Benchmark for CdCl2-type FeCl2

Volume: calculated: r2SCAN 22.39 Å³/atom; LDA 18.73 Å³/atom; PBE0 24.96 Å³/atom; PET-OMATPES (a learned potential that was trained on r2SCAN), at its own relaxed structure and not DFT's 22.13 Å³/atom; PBE 24.61 Å³/atom; optB88-vdW 20.77 Å³/atom; HSE06 24.98 Å³/atom; MACE-MPA-0 (a learned potential that was trained on PBE), at its own relaxed structure and not DFT's 23.83 Å³/atom; RPBE 27.56 Å³/atom; vdW-DF3-opt2 20.17 Å³/atom; PBEsol 20.9 Å³/atom; r2SCANh 22.59 Å³/atom; r2SCAN0 22.78 Å³/atom; vdW-DF2 22.95 Å³/atom | expt.: 21.91 Å³/atom (diffraction)